DFT results

In experiments on unstrained SnS (Pnma), the volume is 24.31 Å³/atom (diffraction). When SnS [Pnma] (-1.6% biaxial strain in the (010) plane) is calculated with SevenNet-0 (machine-learned potential), the atomic volume is 25.1 Å³ per atom.
When lanthanum copper oxyselenide [P4/nmm, tetragonal] (+3% biaxial strain in the (001) plane, other dimensions held) is calculated with PBEsol, the min. optical phonon freq. at Γ (imag. as negative) is 16.54 1/cm, the mean electronic dielectric constant ε$_∞$ is 8.407 and the polarization-averaged long-wavelength refractive index is 2.900.
When InBPAs [Ima2, orthorhombic] is calculated with PBEsol, the ΔH$_f$ is 0.13 eV atom⁻¹.
We ran PBE+U on EuCo$_6$Sn$_6$ [P6/mmm, hexagonal] and found that its magnetic moment is 0.46 μB per atom.
We ran PBEsol on Sn$_2$SiGe$_3$ [Imm2, orthorhombic] and found that its calculated energy gap is 0.00 eV.
When MoReP$_2$Cl$_2$ [Cm, monoclinic] (-1.5% biaxial strain in the (100) plane) is calculated with LDA, the N(E) within ~0.2 eV of E$_F$ is 0.479 states/eV per atom.
When InSbSe2Te [R3m] is calculated with HSE06 (remark: doubtful: the step to a band edge, which was taken from another method's bands, may not hold here), the calculated E$_g$^dir is 0.570 eV.
When zirconium nitride [P6$_3$/mmc, hexagonal] (+1% uniaxial strain along [0001], other dimensions held) is calculated with PBEsol (remark: without LO-TO splitting), the highest phonon wavenumber at q = 0 (without LO–TO splitting) is 625 1/cm.
We ran PBE on Pb$_3$HfSn$_2$O$_9$ [P4/mmm, tetragonal] (at 10 GPa) and found that its atomic volume is 13.4 Å³ per atom.
When HfWAl [P$\bar{6}$m2, hexagonal] is calculated with PBE, the atomic volume is 17.9 Å³ per atom.
We ran PBEsol on GaBAsSb [R3m, rhombohedral] and found that its calculated E$_g$^dir is 0.782 eV.
When CaTiO3 (orthorhombic perovskite, Pnma) is measured, the smallest direct gap is 3.5 eV (Gamma-Gamma, approximate). When cubic perovskite calcium titanate is calculated with GW (G₀W₀@PBEsol), the calculated E$_g$^dir is 3.985 eV.
When NaLaHf$_2$O$_6$ [P4/mmm, tetragonal] is calculated with PBE, the bulk modulus is 168 GPa.
As measured, MgZnO2 (alloy, P63mc) has a band gap of 4.5 eV (film). When MgZnO$_2$ [P3m1, trigonal] (+1% biaxial strain in the (0001) plane) is calculated with HSE06@PBE, the calculated energy gap is 3.45 eV.
We ran WC on Sn2GeSiO8 [Cmm2] (remark: doubtful: it includes the strain energy of another functional's geometry) and found that its ΔH$_f$ is -1.90 eV atom⁻¹.
In the lab, unstrained ZrO2 (monoclinic, P21/c) shows a highest zone-centre phonon of 757 cm⁻¹ (highest Raman-active mode, Raman spectroscopy). When zirconia [Fm$\bar{3}$m, cubic] (on the lattice of CeO2) is calculated with SCAN (remark: doubtful; without LO-TO splitting), the highest phonon wavenumber at q = 0 (without LO–TO splitting) is 403 1/cm.
When Al2GaInO6 [Cm] (-3% axial strain in the [100] direction) is calculated with PBE+D3 (remark: doubtful), the harmonic average of the effective mass of holes over crystal directions is 0.914 m_e.
Measurements on Cd2Sb2O7 (Fd-3m) find a = 10.257 Å (powder, X-ray diffraction). We ran PBEsol on Cd2Sb2O7 [Fd-3m] and found that its a-axis length is 10.33 Å, its density is 7.001 g/cm^3, its average distance from each atom to its closest neighbor is 2.051 Å, its smallest first-neighbour distance of cadmium is 2.236 Å and its longest Cd bond length in the first coordination shell is 2.236 Å.
We ran LDA on Hf$_2$CN [R$\bar{3}$m, rhombohedral] (+2% uniaxial strain along [0001]) and found that its N(E) within ~0.2 eV of E$_F$ is 0.230 states/eV per atom, its Fermi velocity averaged over the Fermi surface is 8.947 10⁵ m/s, its E(ε) − E(0) is 6.065 meV/atom and its uniaxial stress (+ tensile, − compressive) is 8.787 GPa.
When Cd4MgTe5 [R3m] is calculated with PET-MAD-S 1.6 (machine-learned potential), the ΔH$_f$ is -0.68 eV atom⁻¹.
When carbon dioxide [P6$_3$22, hexagonal] is calculated with SCAN, the calculated energy gap is 6.19 eV.
We ran PBEsol on ErVO4 [I-4m2] and found that its density is 5.996 g/cm^3, its average distance from each atom to its closest neighbor is 1.907 Å, its a-axis length is 3.871 Å, its unit-cell parameter c is 10.43 Å and its average distance from the V site to its 6 nearest neighbors is 1.904 Å.
When TaMo$_5$N$_6$ [Cm, monoclinic] is calculated with PBE, the density is 9.992 g/cm^3, the average distance from each atom to its closest neighbor is 2.176 Å, the a-axis length is 7.579 Å, the b lattice parameter is 2.890 Å, the unit-cell parameter c is 11.53 Å and the β angle of the conventional unit cell is 101.4 degrees.
When Ni$_3$PbTeO$_8$ [Fdd2, orthorhombic] is calculated with r2SCAN, the largest atomic spin magnetic moment is 0.940 Bohr magnetons.
When NaSb [P4/mmm, tetragonal] (on the lattice of NaBi) is calculated with PBEsol, the min. optical phonon freq. at Γ (imag. as negative) is 95.44 1/cm.
When unstrained NiSi (Pnma) is measured, the band gap is 0 eV (a metal, no gap). When orthorhombic nickel monosilicide [Pnma, orthorhombic] (-1% uniaxial strain along [010]) is calculated with PBE, the calculated energy gap is 0.00 eV.
When RuNiCu$_4$Al$_6$ [P2/m, monoclinic] is calculated with PBEsol, the ΔH$_f$ is -0.26 eV atom⁻¹.
We ran PBE on PZT 50/50 [P4/mmm, tetragonal] and found that its density is 7.945 g/cm^3, its average distance from each atom to its closest neighbor is 2.174 Å, its a-axis length is 5.749 Å, its unit-cell parameter c is 4.108 Å and its average distance from the Pb site to its 12 nearest neighbors is 2.885 Å.
In the lab, PdS2 (Pbca) at ambient pressure shows a density of 4.75 g/cm³. When palladium disulfide [P$\bar{3}$m1, trigonal] (at 3 GPa) is calculated with PBEsol, the a-axis length is 3.543 Å, the unit-cell parameter c is 4.369 Å, the density is 5.962 g/cm^3, the average distance from each atom to its closest neighbor is 2.381 Å and the average distance from the S site to its 3 nearest neighbors is 2.381 Å.
When V3Mn3Ga2N2 [P-4m2] (-0.5% biaxial strain in the (110) plane) is calculated with MACE-MPA-0 (machine-learned potential), the E(ε) − E(0) is 0.512 meV/atom and the half-trace of the in-plane stress tensor (compression negative) is -1.357 GPa.
When MnSe$_2$O$_6$ [P2$_1$/c, monoclinic] (-1.5% uniaxial strain along [001]) is calculated with r2SCAN, the atomic volume is 13.9 Å³ per atom.
Experiment gives Al0.5In0.5N (alloy, wurtzite, P63mc) an optical gap of 2.56 eV (film, sputtered on sapphire, degenerate n-type 10^20-10^21 cm-3, Burstein-Moss shifted). We ran GW (G₀W₀@PBE) on InAlN$_2$ [P3m1, trigonal] and found that its calculated E$_g$^dir is 1.709 eV.